Calculated properties

## BaCdAsF in P4/nmm
r2SCAN meta-GGA results
a-axis lattice constant: 4.427 Å
calculated density: 6.083 g/cc
nearest-neighbor distance averaged over all atoms: 2.721 Å
shortest nearest-neighbor distance: 2.655 Å
lab value: a = 4.401 Å (powder)

## Ga10P8SbAs in Pm, #6
SCAN results
CBM effective mass: 0.10 m0

## Li3N (lithium nitride) in P6/mmm, #191, neutral point defect Va_N, 32-atom cell
HSE06 hybrid DFT results
calculated largest eigenvalue gap in the neighborhood of the Fermi level: 0.884 eV
calculated HOMO-LUMO energy gap ΔEHL: 0.000 eV
lab value: undoped Li3N (P6/mmm): band gap 2.2 eV (300 K)

## GeSi3(110) in Pmn2_1, #31, 10.4 Å film, hydrogen-capped
r2SCAN meta-GGA results
remark: doubtful: it includes the strain energy of another functional's geometry
surface energy referenced to the bulk and molecular H2: 0.294 J/m2

## C (carbon) in R-3m, #166, 2D sheet, 3 layers
DFT-LDA results
cleaving energy: 0.2 J/m2

## VFe in Pm-3m
DFT-LDA results
net spin moment: 0.4 Bohr magnetons per atom
lab value: saturation moment per atom 0.49 μB (CuZn type, 0 K, ordered state)

## AlGaInAs3(100) in Imm2, #44, 8.2 Å film
SCAN results
ionisation energy: 5.2 eV

## TiGeSi(001) in P2/c, #13, 4.3 Å film
r2SCAN meta-GGA results
DOS within ~0.2 eV of EF: 0.698 states/eV per atom

## VZr2N3 in P-3m1, #164
DFT (PBE) results
DOS within ~0.4 eV of EF: 0.511 states/eV per atom
spin polarization P close to the Fermi level: 18.82 %
largest local spin magnetic moment μ_spin: 0.593 μB

## AgP2BiSe6, neutral point defect Bi_Se (3-fold site) in a sheet, 30-atom cell
DFT (PBE) results
calculated largest eigenvalue gap in the neighborhood of the Fermi level: 0.830 eV
calculated HOMO-LUMO energy gap ΔEHL: 0.000 eV

## ZnMgSiO4 in I2_12_12_1, #24
DFT-LDA results
CBM effective mass: 0.37 m0

## rock-salt TiN in Fm-3m, (110) surface, 17.8 Å film
DFT (PBEsol) results
γ_surf: 3.0 J/m2